Calculated properties

- FeBiBa2O6 (R-3m): r²SCAN+U largest atomic magnetic moment 3.84 Bohr magnetons, saturation magnetization 0.00 T, energy gain of the FM state over the most stable alternative spin configuration -78 meV per magnetic atom
- BiKF4 (P2_1/m): DFT-r2SCAN cell volume per atom 15 A^3/atom
- HfGaSe3 (P3m1): r²SCAN+rVV10 formation energy -1.2 eV/atom
- CuCaN (I4/mmm), treated as non-magnetic: DFT-HSE06 formation energy -0.5 eV/atom
- CdRaBr4 (I4_1/a): DFT-HSE06 computed E_g (direct) 4.36 eV
- VScSiP (Cmcm): the learned potential PET-OMATPES, at its own relaxed structure and not DFT's volume V after geometry optimisation with a machine-learned force field 15.88 A^3/atom, formation energy ΔE_f with structures relaxed and evaluated by a machine-learned interatomic potential -0.957 eV/atom, ML-potential decomposition energy (negative if stable, all structures relaxed with the same potential) 158 meV per atom
- RhNiSr2O6 (R-3): r²SCAN+U formation energy -1.9 eV/atom
- Mo2La4O9 (I-4): DFT-PBE net magnetization 0.0 μ_B/atom
- MnKO2 (C2/m): DFT-r2SCAN cell volume per atom 14 A^3/atom
- sodium lutetium double tungstate (I-4): DD-r²SCANH with spin-orbit coupling computed E_gap 6.4 eV
- LiCsS (P4/nmm): r²SCANh computed E_gap 3.5 eV
- MnHfB2O6 (R-3): DFT-PBE formation energy -2.5 eV/atom
- titania (P6_222): DFT-PBE density 2.20 g/cm3, formation energy with respect to competing phases 39 meV per atom, cohesive energy of the solid 6.86 eV/atom; vs experiment: TiO2 (phase not stated): cohesive energy = 6.59 eV per atom (atomization enthalpy at 298 K, from measured heats, thermochemical cycle); TiO2 (rutile, P42/mnm): density = 4.3 g/cm³ (specific gravity)
- FeGdC2 (Amm2): DFT-r2SCAN G-modulus 90 GPa, Young's modulus of elasticity 224 GPa
- InTlI2 (R-3m): r²SCAN+rVV10 computed E_g (direct) 1.69 eV
- Pd3K2Se4 (Fmmm), pH: 7, window: potential: a Pourbaix diagram (r²SCAN, with tabulated energies of ions and oxides) aqueous decomposition free energy ΔG_pbx at 0 V and pH 7 0.13 eV/atom, fraction of atoms, not counting oxygen and hydrogen, that pass into solution or the gas phase at pH 7 and a potential of 0 V 33 %, V(O-containing solid products)/V(parent) at pH 7, E = 0 V 0.0